Computed values

Task: estimate the HSE06 result for strontium diazide (space group Fddd).
Answer: calculated energy band gap 5.0 eV

Task: estimate the HSE06 result for CsGaP (space group C2/m).
Answer: calculated energy band gap 0.9 eV

Task: estimate the HSE06 with spin-orbit coupling result for Sr3In2P4 (space group Pnnm).
Answer: calculated energy band gap 1.3 eV

Q: What does HSE06 give for Mg4CdS5 (space group P3m1)?
A: The calculated energy band gap is 3.2 eV.

Q: What does r2SCAN give for Sr9Sn3N2 (space group P-3m1)?
A: The calculated energy band gap is 0.0 eV.

Task: estimate the r2SCAN+rVV10 result for Ca3N2 (space group Ia-3).
Answer: calculated energy band gap 1.5 eV
Experimentally, it has a band gap of 1.55 eV (α, anti-bixbyite).

Task: estimate the HSE06 result for barium hexathiodiphosphate(IV) (space group P2_1/c).
Answer: calculated energy band gap 4.3 eV
In the lab, it shows a band gap of 4.3 eV (powder, 295 K, UV-vis diffuse reflectance).

Q: What does HSE06 give for SVPO (space group C2/m)?
A: The calculated energy band gap is 3.3 eV.

Task: estimate the GW (G0W0@r2SCAN) result for antiperovskite Sr3SbN (space group Pm-3m) (start: r²SCAN).
Answer: calculated energy band gap 1.2 eV
In the lab, Sr3SbN (Pm-3m) shows a band gap of 1.15 eV (powder, diffuse reflectance).

Task: estimate the r2SCAN result for CeMnRuGe2 (space group I-4m2).
Answer: calculated energy band gap 0.0 eV

Q: What does HSEsol give for K8LiAg7Bi8Cl40 (space group C2)?
A: The calculated energy band gap is 3.6 eV.

Task: estimate the HSEsol result for Sr16Zn7SnP16 (space group P1).
Answer: calculated energy band gap 0.9 eV

Task: estimate the HSE06 result for Ag2PbHgTe3S (space group Cm).
Answer: calculated energy band gap 0.0 eV

Q: What does r2SCAN+rVV10 give for Mg23Zn8ReTe32 (space group P-42m)?
A: The calculated energy band gap is 1.2 eV.

Task: estimate the DD-r2SCANH with spin-orbit coupling result for Zn5SeS4 (space group R3m).
Answer: calculated energy band gap 3.2 eV

Q: What does HSE06+D3 give for In7GaSb8 (space group F-43m)?
A: The calculated energy band gap is 0.5 eV.